Relaxed structures from a DFT study of Co on Ga's site in GaN (P63mc)

They can include metastable forms and reference structures, such as a clean host or a free molecule. Learned potentials proposed many of the starting structures, and made any amorphous part.

A periodic cell (CoGa69N70, charge +2), relaxed in r2SCAN:
140
Lattice="9.5516 5.5146 -5.1844 3.1839 11.0292 5.1844 11.1435 -2.7573 5.1844" pbc="T T T"
N 9.553 7.352 -3.377
N 7.961 4.593 -3.234
N 11.144 4.593 -3.234
Ga 6.357 3.671 -2.591
Ga 9.552 3.667 -2.585
Ga 7.929 6.418 -2.61
Ga 11.176 6.418 -2.612
N 7.968 6.439 -0.671
N 11.133 6.439 -0.674
N 9.552 9.179 -0.674
N 1.482 0.984 -0.598
N 6.367 3.677 -0.644
N 9.554 3.672 -0.64
N 12.746 3.676 -0.641
N 15.947 3.677 -0.639
N 14.327 6.433 -0.643
N 12.739 9.193 -0.641
N 11.143 11.948 -0.643
Ga 6.359 1.841 -0.004
Ga 9.547 1.832 -0.009
Ga 12.735 1.836 -0.009
Ga 3.198 1.871 0.016
Ga 4.787 4.604 0.003
Ga 7.962 4.593 -0.009
Ga 11.146 4.595 -0.012
Ga 14.333 4.6 0.001
Ga 17.497 4.628 0.018
Ga 6.366 7.358 -0.008
Ga 9.551 7.352 -0.003
Ga 12.734 7.356 -0.007
Ga 15.908 7.361 0.001
Ga 7.961 10.113 -0.012
Ga 11.145 10.108 -0.007
Ga 14.334 10.114 0
Ga 12.736 12.854 0.001
N 3.188 1.844 1.948
N 6.367 1.839 1.947
N 1.596 4.598 1.947
N 7.962 4.597 1.943
N 11.143 4.6 1.939
N 12.73 7.35 1.943
N 6.369 7.357 1.944
N 9.552 7.354 1.941
N 19.1 7.356 1.948
N 7.961 10.11 1.94
N 11.136 10.109 1.942
N 17.514 10.111 1.948
N 15.921 12.872 1.948
N 4.782 -0.918 1.954
N 9.556 1.834 1.961
N 12.727 1.832 1.96
N 15.916 1.838 1.951
N 4.776 4.597 1.95
N 14.325 4.592 1.953
N 17.508 4.6 1.951
N 15.917 7.35 1.951
N 14.327 10.111 1.952
N 9.545 12.868 1.953
N 12.731 12.869 1.951
Ga 11.141 0.902 2.549
Ga 4.786 0.917 2.595
Ga 7.954 0.924 2.584
Ga 14.327 0.921 2.585
Ga 3.194 3.684 2.602
Ga 6.37 3.68 2.588
Ga 9.555 3.682 2.58
Ga 12.728 3.678 2.581
Ga 15.908 3.673 2.593
Ga 4.778 6.437 2.588
Ga 7.961 6.436 2.585
Ga 11.141 6.435 2.588
Ga 14.321 6.434 2.587
Ga 17.502 6.441 2.6
Ga 20.696 6.471 2.572
Ga 6.371 9.194 2.581
Ga 9.55 9.19 2.588
Ga 12.73 9.19 2.578
Ga 15.92 9.192 2.583
Ga 19.104 9.207 2.591
Ga 7.954 11.943 2.582
Ga 11.139 11.945 2.587
Ga 17.512 11.95 2.586
Ga 14.327 11.95 2.583
Ga 15.933 14.7 2.592
N 7.958 0.92 4.539
N 14.33 0.921 4.539
N 6.372 3.675 4.539
N 9.566 3.656 4.538
N 12.721 3.653 4.539
N 15.92 3.676 4.54
N 4.777 6.438 4.54
N 7.961 6.435 4.538
N 11.143 6.429 4.544
N 14.32 6.426 4.545
N 17.509 6.439 4.544
N 3.184 9.189 4.54
N 6.356 9.215 4.54
N 9.547 9.193 4.544
N 12.73 9.188 4.536
N 15.921 9.189 4.539
N 19.109 9.2 4.543
N 7.93 11.948 4.54
N 11.133 11.946 4.545
N 14.326 11.951 4.538
N 17.516 11.95 4.545
N 20.71 11.971 4.545
N 9.657 -1.779 4.583
N 11.146 0.798 4.578
Ga 14.325 10.109 5.146
Co 11.14 -0.916 5.171
Ga 9.517 1.839 5.198
Ga 12.77 1.837 5.198
Ga 7.96 4.596 5.18
Ga 11.143 4.598 5.187
Ga 14.325 4.589 5.181
Ga 6.368 7.354 5.18
Ga 9.55 7.353 5.182
Ga 12.732 7.354 5.177
Ga 15.912 7.353 5.177
Ga 4.758 10.08 5.201
Ga 7.96 10.111 5.188
Ga 11.141 10.107 5.177
Ga 17.509 10.11 5.177
Ga 20.701 10.113 5.185
Ga 22.308 12.839 5.202
Ga 19.103 12.868 5.186
N 11.146 4.603 7.138
N 14.326 4.597 7.132
N 9.552 7.355 7.136
N 12.738 7.363 7.147
N 15.914 7.362 7.146
N 11.152 10.11 7.147
N 14.325 10.111 7.107
N 17.498 10.108 7.146
Ga 12.749 9.201 7.736
Ga 15.899 9.2 7.737
Ga 12.736 3.689 7.778
Ga 11.14 6.441 7.773
Ga 14.327 6.429 7.769
Ga 9.556 9.188 7.774

A periodic cell (CoGa69N70, charge -1, atomic moments summing to 2.8 μB), relaxed in r2SCAN:
140
Lattice="9.5516 5.5146 -5.1844 3.1839 11.0292 5.1844 11.1435 -2.7573 5.1844" pbc="T T T"
N 7.958 4.593 -3.226
N 11.146 4.593 -3.227
N 9.551 7.353 -3.169
Ga 6.371 3.679 -2.59
Ga 9.552 3.682 -2.594
Ga 7.972 6.442 -2.595
Ga 11.129 6.443 -2.596
N 1.64 0.893 -0.653
N 6.369 3.675 -0.635
N 9.552 3.677 -0.637
N 12.733 3.676 -0.639
N 15.907 3.678 -0.635
N 7.955 6.43 -0.626
N 11.152 6.43 -0.626
N 14.327 6.434 -0.633
N 9.553 9.199 -0.626
N 12.735 9.19 -0.633
N 11.145 11.947 -0.633
Ga 3.172 1.831 0
Ga 6.372 1.838 0.005
Ga 9.554 1.839 0.002
Ga 12.738 1.839 0.001
Ga 4.774 4.594 0.003
Ga 7.959 4.597 0.001
Ga 11.144 4.596 0.002
Ga 14.324 4.595 0.004
Ga 17.524 4.589 -0.001
Ga 6.368 7.352 0.001
Ga 9.553 7.354 -0.008
Ga 12.734 7.352 0.005
Ga 15.923 7.352 0.002
Ga 7.961 10.11 0.002
Ga 11.142 10.11 0.005
Ga 14.326 10.109 0.002
Ga 12.737 12.871 0.002
N 9.549 1.839 1.948
N 12.74 1.841 1.948
N 4.776 -0.918 1.956
N 3.187 1.839 1.96
N 6.368 1.84 1.959
N 15.921 1.84 1.956
N 1.594 4.599 1.96
N 4.776 4.596 1.958
N 7.96 4.595 1.957
N 11.144 4.594 1.957
N 14.326 4.598 1.957
N 17.508 4.597 1.958
N 6.367 7.354 1.957
N 9.553 7.354 1.954
N 12.737 7.355 1.96
N 15.919 7.355 1.956
N 19.102 7.356 1.957
N 7.958 10.112 1.958
N 11.145 10.111 1.96
N 14.327 10.11 1.955
N 17.51 10.112 1.955
N 9.552 12.866 1.957
N 12.737 12.867 1.956
N 15.92 12.866 1.955
Ga 4.772 0.921 2.596
Ga 7.963 0.919 2.598
Ga 11.145 0.92 2.615
Ga 14.327 0.919 2.597
Ga 3.179 3.674 2.594
Ga 6.368 3.677 2.595
Ga 9.552 3.672 2.597
Ga 12.736 3.673 2.6
Ga 15.922 3.679 2.594
Ga 4.776 6.434 2.596
Ga 7.961 6.435 2.591
Ga 11.143 6.433 2.594
Ga 14.329 6.434 2.596
Ga 17.515 6.432 2.591
Ga 20.695 6.418 2.588
Ga 6.364 9.195 2.597
Ga 9.55 9.191 2.594
Ga 12.736 9.192 2.599
Ga 15.919 9.192 2.596
Ga 19.105 9.188 2.592
Ga 14.327 11.948 2.596
Ga 17.513 11.95 2.594
Ga 7.957 11.951 2.6
Ga 11.144 11.95 2.596
Ga 15.917 14.709 2.592
N 9.505 -1.866 4.532
N 7.957 0.922 4.549
N 14.332 0.921 4.549
N 11.145 0.973 4.532
N 6.367 3.678 4.55
N 9.546 3.686 4.549
N 15.919 3.677 4.55
N 4.778 6.431 4.55
N 7.962 6.434 4.547
N 11.145 6.435 4.547
N 14.331 6.437 4.547
N 17.513 6.433 4.547
N 3.186 9.187 4.549
N 6.374 9.181 4.549
N 9.554 9.19 4.547
N 12.738 9.192 4.548
N 15.921 9.192 4.546
N 19.103 9.188 4.546
N 11.149 11.948 4.547
N 14.33 11.948 4.545
N 17.513 11.948 4.544
N 20.691 11.936 4.55
N 12.745 3.687 4.551
N 7.974 11.95 4.551
Co 11.143 -0.919 5.186
Ga 9.567 1.831 5.182
Ga 12.723 1.831 5.184
Ga 7.961 4.597 5.186
Ga 11.146 4.593 5.186
Ga 14.329 4.599 5.19
Ga 6.37 7.353 5.186
Ga 9.555 7.354 5.189
Ga 12.737 7.354 5.189
Ga 15.922 7.355 5.186
Ga 4.777 10.127 5.182
Ga 7.959 10.113 5.186
Ga 11.145 10.111 5.189
Ga 14.33 10.111 5.195
Ga 17.514 10.112 5.186
Ga 20.693 10.107 5.188
Ga 19.106 12.869 5.186
Ga 22.287 12.882 5.184
N 11.144 4.596 7.14
N 14.328 4.596 7.143
N 12.736 7.349 7.135
N 9.553 7.354 7.141
N 15.918 7.351 7.133
N 11.14 10.113 7.135
N 14.328 10.111 7.139
N 17.515 10.114 7.133
Ga 12.735 3.673 7.781
Ga 11.147 6.434 7.784
Ga 14.328 6.438 7.783
Ga 9.553 9.195 7.784
Ga 12.736 9.192 7.799
Ga 15.92 9.193 7.8

A periodic cell (CoGa69N70, charge +1, atomic moments summing to 4.5 μB), relaxed in r2SCAN:
140
Lattice="9.5516 5.5146 -5.1844 3.1839 11.0292 5.1844 11.1435 -2.7573 5.1844" pbc="T T T"
N 9.554 7.356 -3.283
N 7.962 4.597 -3.232
N 11.145 4.595 -3.231
Ga 6.364 3.674 -2.591
Ga 9.552 3.67 -2.586
Ga 7.943 6.426 -2.595
Ga 11.164 6.424 -2.597
N 7.965 6.436 -0.651
N 11.142 6.437 -0.652
N 9.555 9.187 -0.651
N 1.56 0.937 -0.626
N 6.367 3.676 -0.642
N 9.552 3.678 -0.638
N 12.737 3.678 -0.638
N 15.931 3.677 -0.635
N 14.326 6.433 -0.637
N 12.737 9.191 -0.637
N 11.144 11.946 -0.637
Ga 6.364 1.84 -0.001
Ga 9.548 1.837 -0.005
Ga 12.734 1.837 -0.008
Ga 3.193 1.852 0.008
Ga 4.781 4.598 0.001
Ga 7.958 4.594 -0.003
Ga 11.144 4.596 -0.003
Ga 14.329 4.596 0.001
Ga 17.507 4.608 0.008
Ga 6.366 7.353 -0.002
Ga 9.554 7.354 0.001
Ga 12.737 7.355 0.004
Ga 15.912 7.359 0.003
Ga 7.961 10.11 -0.003
Ga 11.147 10.109 0.005
Ga 14.331 10.111 0.004
Ga 12.738 12.857 0.003
N 7.96 4.598 1.948
N 11.144 4.597 1.949
N 6.37 7.352 1.949
N 7.96 10.112 1.949
N 4.777 -0.916 1.954
N 3.186 1.841 1.952
N 6.366 1.841 1.952
N 9.552 1.837 1.957
N 12.733 1.838 1.954
N 15.919 1.839 1.95
N 1.595 4.596 1.952
N 4.775 4.595 1.951
N 14.328 4.595 1.954
N 17.512 4.598 1.953
N 9.553 7.354 1.95
N 12.732 7.35 1.954
N 15.918 7.352 1.954
N 19.102 7.355 1.953
N 11.14 10.109 1.954
N 14.326 10.109 1.956
N 17.511 10.11 1.951
N 9.552 12.869 1.953
N 12.734 12.868 1.954
N 15.919 12.868 1.952
Ga 4.782 0.918 2.598
Ga 7.955 0.923 2.59
Ga 11.143 0.915 2.571
Ga 14.329 0.921 2.588
Ga 3.19 3.68 2.602
Ga 6.369 3.681 2.592
Ga 9.553 3.682 2.587
Ga 12.734 3.68 2.59
Ga 15.914 3.675 2.594
Ga 4.78 6.433 2.592
Ga 7.962 6.435 2.591
Ga 11.142 6.434 2.596
Ga 14.324 6.435 2.595
Ga 17.505 6.438 2.599
Ga 20.697 6.458 2.589
Ga 6.372 9.19 2.587
Ga 9.55 9.191 2.596
Ga 12.733 9.19 2.592
Ga 15.918 9.192 2.592
Ga 19.103 9.201 2.594
Ga 7.961 11.947 2.59
Ga 11.143 11.946 2.595
Ga 14.327 11.947 2.592
Ga 17.512 11.949 2.591
Ga 15.928 14.7 2.594
N 7.958 0.919 4.545
N 14.328 0.919 4.543
N 6.37 3.677 4.544
N 9.557 3.668 4.543
N 12.732 3.666 4.546
N 15.92 3.675 4.543
N 4.779 6.433 4.544
N 7.963 6.434 4.543
N 11.143 6.431 4.55
N 14.325 6.428 4.55
N 17.513 6.433 4.546
N 3.185 9.188 4.546
N 6.364 9.198 4.544
N 9.549 9.19 4.55
N 12.73 9.187 4.546
N 15.919 9.187 4.547
N 19.107 9.191 4.546
N 7.949 11.949 4.546
N 11.138 11.948 4.55
N 14.325 11.949 4.546
N 17.513 11.948 4.547
N 20.704 11.956 4.55
N 9.585 -1.819 4.556
N 11.144 0.883 4.556
Co 11.148 -0.917 5.186
Ga 9.533 1.841 5.192
Ga 12.752 1.838 5.192
Ga 7.96 4.598 5.183
Ga 11.144 4.595 5.187
Ga 14.327 4.592 5.184
Ga 15.917 7.35 5.181
Ga 6.371 7.351 5.183
Ga 9.552 7.352 5.188
Ga 12.733 7.351 5.183
Ga 4.77 10.092 5.193
Ga 7.96 10.11 5.187
Ga 11.141 10.109 5.183
Ga 14.323 10.107 5.167
Ga 17.511 10.108 5.176
Ga 20.697 10.11 5.185
Ga 19.103 12.866 5.183
Ga 22.297 12.856 5.192
N 11.147 4.596 7.138
N 14.329 4.593 7.137
N 9.554 7.354 7.141
N 12.736 7.353 7.144
N 15.918 7.355 7.142
N 11.144 10.111 7.144
N 14.326 10.11 7.127
N 17.508 10.11 7.139
Ga 12.738 3.682 7.782
Ga 11.141 6.433 7.779
Ga 14.328 6.428 7.775
Ga 9.55 9.189 7.779
Ga 12.737 9.193 7.757
Ga 15.915 9.194 7.756

A periodic cell (CoGa35N36, charge +1, net moment 5 μB), relaxed in HSE06 with forces of up to 0.10 eV/Å left:
72
Lattice="9.5516 0 0 4.7758 8.2719 0 0 0 10.3689" pbc="T T T"
Co 9.558 1.84 0.001
Ga 3.206 1.859 0.01
Ga 6.362 1.856 0.009
Ga 4.785 4.6 0.004
Ga 7.949 4.604 0.008
Ga 11.173 4.602 0.01
Ga 6.371 7.337 0.008
Ga 12.749 7.337 0.009
Ga 9.558 7.355 0.006
N 9.555 1.836 1.899
N 3.19 1.839 1.952
N 6.37 1.839 1.952
N 4.779 4.594 1.954
N 7.961 4.595 1.951
N 11.15 4.594 1.952
N 6.371 7.349 1.95
N 12.74 7.348 1.951
N 9.556 7.352 1.954
Ga 1.617 0.905 2.589
Ga 4.78 0.913 2.599
Ga 7.941 0.904 2.591
Ga 3.191 3.677 2.601
Ga 6.369 3.678 2.6
Ga 9.554 3.699 2.589
Ga 4.78 6.429 2.599
Ga 7.967 6.434 2.598
Ga 11.143 6.434 2.599
N 1.595 0.923 4.535
N 4.782 0.922 4.548
N 7.969 0.923 4.535
N 3.19 3.679 4.55
N 6.375 3.679 4.549
N 9.558 3.675 4.535
N 4.783 6.437 4.548
N 7.966 6.436 4.547
N 11.151 6.436 4.548
Ga 3.19 1.842 5.182
Ga 6.374 1.842 5.182
Ga 9.558 1.841 5.176
Ga 4.783 4.598 5.185
Ga 7.965 4.598 5.183
Ga 11.151 4.598 5.182
Ga 6.374 7.354 5.183
Ga 9.558 7.355 5.185
Ga 12.743 7.354 5.182
N 3.185 1.836 7.141
N 6.372 1.836 7.141
N 9.554 1.835 7.129
N 4.779 4.594 7.136
N 7.966 4.592 7.143
N 11.145 4.592 7.141
N 6.371 7.354 7.142
N 9.555 7.351 7.137
N 12.739 7.353 7.141
Ga 1.591 0.921 7.755
Ga 4.779 0.915 7.768
Ga 7.965 0.919 7.756
Ga 3.19 3.677 7.769
Ga 6.369 3.677 7.769
Ga 9.556 3.669 7.755
Ga 4.779 6.429 7.769
Ga 7.966 6.434 7.769
Ga 11.144 6.434 7.768
N 1.573 0.946 9.743
N 4.782 0.919 9.726
N 7.987 0.935 9.743
N 9.566 3.642 9.742
N 3.193 3.68 9.724
N 6.375 3.679 9.724
N 4.784 6.437 9.725
N 7.97 6.438 9.725
N 11.148 6.436 9.726

A periodic cell (CoGa35N36, net moment 4 μB), relaxed in HSE06:
72
Lattice="9.5516 0 0 4.7758 8.2719 0 0 0 10.3689" pbc="T T T"
Ga 6.369 1.847 0.008
Ga 3.193 1.851 0.005
Ga 12.746 7.351 0.001
N 9.543 1.83 1.945
N 7.96 4.596 1.948
N 6.37 7.351 1.948
N 3.182 1.837 1.958
N 6.365 1.837 1.96
N 4.779 4.595 1.953
N 11.146 4.593 1.952
N 12.736 7.346 1.953
N 9.554 7.351 1.953
Ga 1.586 0.917 2.586
Ga 4.774 0.916 2.594
Ga 7.955 0.912 2.592
Ga 3.186 3.677 2.592
Ga 6.371 3.677 2.593
Ga 9.55 3.671 2.578
Ga 4.778 6.433 2.592
Ga 7.961 6.433 2.589
Ga 11.144 6.429 2.593
N 1.599 0.923 4.545
N 4.784 0.922 4.548
N 7.964 0.92 4.546
N 3.193 3.679 4.545
N 6.377 3.678 4.547
N 9.559 3.679 4.535
N 4.784 6.436 4.545
N 7.968 6.436 4.543
N 11.15 6.436 4.546
Ga 3.191 1.842 5.184
Ga 6.375 1.841 5.189
Ga 9.556 1.843 5.177
Ga 4.784 4.598 5.184
Ga 7.97 4.598 5.181
Ga 11.15 4.597 5.178
Ga 6.375 7.355 5.181
Ga 9.559 7.355 5.185
Ga 12.743 7.354 5.183
N 3.188 1.837 7.137
N 6.373 1.835 7.145
N 9.553 1.835 7.132
N 4.781 4.596 7.137
N 7.963 4.595 7.135
N 11.151 4.595 7.132
N 6.372 7.352 7.134
N 9.556 7.352 7.139
N 12.74 7.351 7.138
Ga 1.595 0.919 7.773
Ga 4.778 0.917 7.779
Ga 7.967 0.916 7.782
Ga 3.189 3.676 7.775
Ga 6.372 3.677 7.776
Ga 9.558 3.675 7.765
Ga 4.781 6.434 7.775
Ga 7.963 6.433 7.776
Ga 11.148 6.432 7.777
N 1.607 0.94 9.721
N 4.782 0.922 9.733
N 7.956 0.917 9.746
N 3.199 3.685 9.729
N 6.384 3.68 9.73
N 9.576 3.673 9.717
N 4.787 6.436 9.73
N 7.967 6.437 9.73
N 11.154 6.433 9.732
Co 9.55 1.838 10.358
Ga 4.791 4.598 10.368
Ga 7.978 4.594 10.365
Ga 11.153 4.594 10.368
Ga 6.373 7.364 10.363
Ga 9.56 7.353 10.367

A periodic cell (CoGa35N36, charge -1, net moment 3 μB), relaxed in HSE06:
72
Lattice="9.5516 0 0 4.7758 8.2719 0 0 0 10.3689" pbc="T T T"
N 3.189 1.837 1.954
N 6.368 1.836 1.954
N 9.554 1.836 2.026
N 4.779 4.594 1.952
N 7.962 4.596 1.955
N 11.148 4.595 1.954
N 6.372 7.35 1.955
N 12.737 7.349 1.954
N 9.555 7.351 1.95
Ga 1.582 0.926 2.587
Ga 4.778 0.919 2.586
Ga 7.976 0.925 2.587
Ga 3.184 3.674 2.585
Ga 6.374 3.673 2.585
Ga 9.555 3.659 2.587
Ga 4.779 6.436 2.585
Ga 7.962 6.432 2.586
Ga 11.148 6.431 2.585
N 4.784 0.92 4.543
N 3.194 3.68 4.542
N 6.376 3.68 4.542
N 4.785 6.436 4.542
N 7.969 6.437 4.543
N 11.15 6.438 4.543
N 1.608 0.918 4.554
N 7.961 0.918 4.553
N 9.56 3.687 4.553
Ga 3.192 1.84 5.184
Ga 6.376 1.84 5.184
Ga 9.559 1.841 5.179
Ga 4.784 4.599 5.183
Ga 7.969 4.599 5.184
Ga 11.151 4.599 5.184
Ga 6.377 7.357 5.184
Ga 9.559 7.356 5.186
Ga 12.742 7.356 5.184
N 3.192 1.841 7.131
N 6.365 1.84 7.131
N 9.554 1.836 7.13
N 4.779 4.594 7.136
N 7.957 4.596 7.131
N 11.153 4.596 7.131
N 6.37 7.345 7.132
N 12.738 7.345 7.13
N 9.555 7.351 7.139
Ga 1.596 0.918 7.79
Ga 4.779 0.921 7.785
Ga 7.961 0.917 7.788
Ga 3.186 3.674 7.78
Ga 6.372 3.674 7.78
Ga 9.555 3.676 7.79
Ga 4.779 6.435 7.779
Ga 7.96 6.431 7.786
Ga 11.149 6.43 7.785
N 1.651 0.891 9.705
N 4.782 0.925 9.734
N 7.916 0.892 9.704
N 3.194 3.681 9.732
N 6.374 3.679 9.732
N 9.559 3.739 9.704
N 4.783 6.435 9.731
N 7.964 6.435 9.733
N 11.154 6.433 9.733
Ga 3.176 1.831 10.36
Ga 6.389 1.83 10.361
Co 9.558 1.839 10.366
Ga 4.784 4.599 10.364
Ga 7.983 4.591 10.361
Ga 11.135 4.59 10.36
Ga 6.377 7.372 10.361
Ga 9.558 7.354 10.358
Ga 12.74 7.372 10.361

A periodic cell (CoGa35N36, charge -2), relaxed in HSE06 with forces of up to 0.16 eV/Å left:
72
Lattice="9.5516 0 0 4.7758 8.2719 0 0 0 10.3689" pbc="T T T"
Co 9.611 1.82 0.232
N 3.198 1.831 1.947
N 6.374 1.831 1.944
N 4.787 4.59 1.941
N 7.969 4.595 1.945
N 11.156 4.596 1.948
N 6.38 7.346 1.946
N 9.561 7.347 1.939
N 12.743 7.346 1.946
N 9.553 1.837 2.202
Ga 1.596 0.918 2.586
Ga 4.786 0.916 2.569
Ga 7.969 0.915 2.591
Ga 3.189 3.668 2.569
Ga 6.384 3.667 2.568
Ga 9.562 3.672 2.588
Ga 4.785 6.436 2.568
Ga 7.967 6.428 2.567
Ga 11.157 6.429 2.569
N 4.792 0.914 4.532
N 3.199 3.676 4.53
N 6.383 3.675 4.529
N 4.79 6.431 4.528
N 7.976 6.432 4.529
N 11.157 6.433 4.531
N 1.628 0.907 4.562
N 7.952 0.904 4.565
N 9.568 3.702 4.562
Ga 9.566 1.839 5.15
Ga 3.204 1.836 5.182
Ga 6.378 1.836 5.185
Ga 4.792 4.594 5.171
Ga 7.974 4.597 5.184
Ga 11.159 4.599 5.185
Ga 6.385 7.348 5.18
Ga 9.565 7.349 5.178
Ga 12.747 7.348 5.184
N 3.203 1.839 7.122
N 6.368 1.837 7.125
N 9.56 1.83 7.098
N 4.787 4.589 7.123
N 7.96 4.592 7.123
N 11.165 4.592 7.125
N 6.377 7.335 7.119
N 9.561 7.346 7.132
N 12.746 7.336 7.124
Ga 1.591 0.919 7.787
Ga 4.785 0.917 7.79
Ga 7.981 0.92 7.795
Ga 3.194 3.67 7.773
Ga 6.38 3.669 7.772
Ga 9.562 3.655 7.794
Ga 4.786 6.43 7.77
Ga 7.964 6.424 7.789
Ga 11.157 6.424 7.79
N 1.673 0.882 9.667
N 4.79 0.924 9.734
N 7.929 0.89 9.679
N 3.206 3.679 9.721
N 6.382 3.675 9.721
N 9.569 3.736 9.676
N 4.79 6.426 9.718
N 7.965 6.427 9.732
N 11.167 6.426 9.734
Ga 3.156 1.825 10.344
Ga 6.425 1.818 10.341
Ga 4.794 4.594 10.35
Ga 8.011 4.564 10.341
Ga 11.124 4.561 10.344
Ga 9.566 7.347 10.34
Ga 6.37 7.396 10.342
Ga 12.76 7.397 10.342

A periodic cell (CoGa35N36, charge -2, net moment 2 μB), relaxed in HSE06 with forces of up to 0.13 eV/Å left:
72
Lattice="9.5516 0 0 4.7758 8.2719 0 0 0 10.3689" pbc="T T T"
Co 9.566 1.835 0.008
N 9.555 7.352 1.95
N 3.187 1.837 1.953
N 6.37 1.838 1.954
N 9.555 1.836 2.024
N 4.779 4.596 1.951
N 7.963 4.597 1.953
N 11.147 4.597 1.953
N 6.372 7.353 1.954
N 12.738 7.351 1.953
Ga 1.585 0.924 2.592
Ga 4.779 0.92 2.584
Ga 7.973 0.924 2.59
Ga 3.185 3.675 2.585
Ga 6.373 3.675 2.585
Ga 9.555 3.663 2.59
Ga 4.779 6.436 2.586
Ga 7.962 6.432 2.585
Ga 11.148 6.432 2.584
N 4.782 0.921 4.541
N 3.19 3.678 4.542
N 6.374 3.678 4.542
N 4.782 6.436 4.542
N 7.966 6.436 4.542
N 11.149 6.436 4.542
N 1.602 0.919 4.557
N 7.963 0.919 4.554
N 9.558 3.682 4.554
Ga 3.191 1.839 5.183
Ga 6.375 1.839 5.184
Ga 9.558 1.84 5.189
Ga 4.783 4.598 5.18
Ga 7.968 4.597 5.184
Ga 11.148 4.598 5.183
Ga 6.376 7.355 5.184
Ga 9.558 7.355 5.181
Ga 12.741 7.356 5.183
N 3.192 1.841 7.13
N 6.368 1.841 7.131
N 9.556 1.837 7.137
N 4.78 4.596 7.133
N 7.96 4.596 7.132
N 11.153 4.596 7.131
N 6.371 7.348 7.132
N 12.74 7.348 7.132
N 9.555 7.353 7.135
Ga 1.597 0.918 7.792
Ga 4.78 0.921 7.779
Ga 7.963 0.918 7.793
Ga 3.187 3.675 7.778
Ga 6.372 3.675 7.778
Ga 9.556 3.675 7.793
Ga 4.78 6.434 7.778
Ga 7.962 6.432 7.78
Ga 11.149 6.432 7.779
N 1.65 0.893 9.712
N 4.783 0.921 9.727
N 7.918 0.893 9.714
N 3.194 3.679 9.729
N 6.371 3.68 9.729
N 9.56 3.733 9.712
N 4.783 6.434 9.729
N 7.968 6.435 9.727
N 11.148 6.436 9.726
Ga 3.183 1.834 10.361
Ga 6.383 1.834 10.362
Ga 4.783 4.598 10.365
Ga 7.978 4.592 10.361
Ga 11.14 4.593 10.361
Ga 6.378 7.366 10.361
Ga 9.558 7.355 10.36
Ga 12.74 7.365 10.361

A periodic cell (CoGa35N36, charge +2, net moment 2 μB), relaxed in HSE06 with forces of up to 0.24 eV/Å left:
72
Lattice="9.5516 0 0 4.7758 8.2719 0 0 0 10.3689" pbc="T T T"
Ga 3.203 1.867 0.015
Ga 6.363 1.88 0.021
Ga 4.786 4.594 0.007
Ga 7.939 4.614 0.024
Ga 11.185 4.603 0.031
Ga 6.371 7.321 0.003
Ga 12.767 7.313 0.014
Ga 9.561 7.354 0.015
N 9.547 1.878 1.845
N 3.187 1.844 1.949
N 6.368 7.352 1.941
N 12.743 7.354 1.948
N 6.365 1.848 1.952
N 4.776 4.596 1.954
N 7.951 4.609 1.957
N 11.151 4.603 1.962
N 9.556 7.357 1.96
Ga 1.625 0.898 2.569
Ga 4.776 0.916 2.605
Ga 7.919 0.901 2.585
Ga 3.19 3.681 2.609
Ga 6.364 3.686 2.61
Ga 9.545 3.726 2.589
Ga 4.78 6.429 2.602
Ga 7.966 6.444 2.604
Ga 11.143 6.441 2.608
N 1.589 0.926 4.513
N 7.973 0.926 4.523
N 9.557 3.679 4.532
N 4.784 6.434 4.546
N 4.784 0.925 4.551
N 3.188 3.68 4.555
N 6.377 3.681 4.557
N 7.968 6.439 4.55
N 11.152 6.439 4.555
Ga 3.19 1.843 5.175
Ga 6.375 1.845 5.181
Ga 9.56 1.845 5.16
Ga 4.781 4.597 5.186
Ga 7.965 4.601 5.186
Ga 11.151 4.598 5.185
Ga 6.372 7.351 5.173
Ga 9.559 7.358 5.189
Ga 12.748 7.35 5.177
N 3.181 1.828 7.141
N 9.557 1.829 7.117
N 4.776 4.585 7.138
N 6.372 7.344 7.133
N 9.556 7.349 7.141
N 12.74 7.348 7.142
N 6.379 1.83 7.152
N 7.969 4.586 7.154
N 11.137 4.585 7.155
Ga 1.592 0.904 7.733
Ga 7.977 0.911 7.728
Ga 9.552 3.653 7.749
Ga 4.779 0.91 7.764
Ga 3.188 3.67 7.769
Ga 6.367 3.676 7.771
Ga 4.782 6.42 7.763
Ga 7.969 6.432 7.767
Ga 11.142 6.431 7.767
N 1.532 0.944 9.734
N 4.789 0.92 9.729
N 3.188 3.677 9.727
N 6.381 3.684 9.727
N 4.79 6.426 9.721
N 7.976 6.437 9.726
N 11.152 6.437 9.73
N 8.034 0.948 9.764
N 9.559 3.604 9.779
Co 9.562 1.834 10.361
